At the PET-MAD-S 1.6 (machine-learned potential) level, CuAu5Ag2In6Sn2 (#42) shows a volume per atom of 20.8 Å^3/atom. According to EAM (force field), AgPt3Cu2Al10 (#38) has a volume per atom of 15.2 Å^3/atom. According to r2SCAN meta-GGA, YAuAgIn (Imm2) has a volume per atom of 20.9 Å^3/atom. According to r2SCAN+rVV10, Ga5P2AsSb2 (#44) has a volume per atom of 23.7 Å^3/atom. At the HSE06+D3(BJ) level, ordered PdSe0.25S1.75 (#156) shows a volume per atom of 16.4 Å^3/atom. At the r2SCAN+rVV10 level, V5Mo4Rh (#123) shows a volume per atom of 14.1 Å^3/atom. At the DFT (PBEsol) level, FePtTe4 (#10) shows a volume per atom of 23.1 Å^3/atom. According to SevenNet-l3i5 (machine-learned potential), CaMg3La2Pt4 (#21) has a volume per atom of 22.4 Å^3/atom. According to DFT (PBEsol), ZrTa4Co (#123) has a volume per atom of 17.0 Å^3/atom. According to optPBE-vdW, In3Ga3P2As4 (Pm) has a volume per atom of 25.9 Å^3/atom. At the HSE12s level, ordered Hf2.5Zr0.5Co (#8) shows a volume per atom of 19.7 Å^3/atom. According to N12, CsLiCdSe2 (I-4m2) has a volume per atom of 28.4 Å^3/atom. At the r2SCAN meta-GGA level, CdZnSn2As4 (#82) shows a volume per atom of 26.8 Å^3/atom. At the r2SCAN meta-GGA level, PdPtNi2Ge2 (#11) shows a volume per atom of 13.5 Å^3/atom. At the DFT (PBEsol) level, GaPt3Ag12 (#229) shows a volume per atom of 16.1 Å^3/atom. According to HSE06 hybrid DFT, CaCrO4 (#74) has a volume per atom of 14.2 Å^3/atom. In the lab, CaCrO4 (I41/amd) shows a volume of 13.89 Å³/atom (diffraction). At the DFT (PBEsol) level, BaSO4 (Pnma) shows a volume per atom of 14.2 Å^3/atom. In experiments on BaSO4 (Pnma), the volume is 14.44 Å³/atom (293 K, diffraction). At the HSE06+D3 level, Ge4Ga4Bi4SeS3 (#156) shows a volume per atom of 27.7 Å^3/atom. According to r2SCAN meta-GGA, MgBeGe2P4 (C2) has a volume per atom of 19.7 Å^3/atom. At the r2SCAN meta-GGA level, LaCN2F (#11) shows a volume per atom of 13.5 Å^3/atom. According to r2SCAN meta-GGA, Ti2Pd2Sn (#166) has a volume per atom of 16.6 Å^3/atom. At the DFT-LDA level, Zr3AlO (Cmcm) shows a volume per atom of 16.4 Å^3/atom. At the HSE06 hybrid DFT level, Nb4Co3RuAl2 (#5) shows a volume per atom of 14.6 Å^3/atom. According to r2SCAN+D3(BJ), WVS4 (#51) has a volume per atom of 17.5 Å^3/atom. At the rev-vdW-DF2 level, Zr4S3OH4Br4 (#160) shows a volume per atom of 17.5 Å^3/atom. According to optB88-vdW, half-Heusler HfRhAs has a volume per atom of 19.0 Å^3/atom. At the PET-OMat-S (machine-learned potential) level, CoPdZn2 (P4/mmm) shows a volume per atom of 13.1 Å^3/atom. According to DFT (PBEsol), Hf4VN4 (#87) has a volume per atom of 11.9 Å^3/atom. According to r2SCAN meta-GGA, Na3WO3F3 (R3) has a volume per atom of 13.1 Å^3/atom. At the MACE-MPA-0 (machine-learned potential) level, Ni2PdSn4 (#12) shows a volume per atom of 19.8 Å^3/atom. At the PET-OMAD-S (machine-learned potential) level, K3InBr4 (I4/mmm) shows a volume per atom of 34.8 Å^3/atom. According to DFT (PBEsol), Ti6Co5Ir (Immm) has a volume per atom of 13.1 Å^3/atom.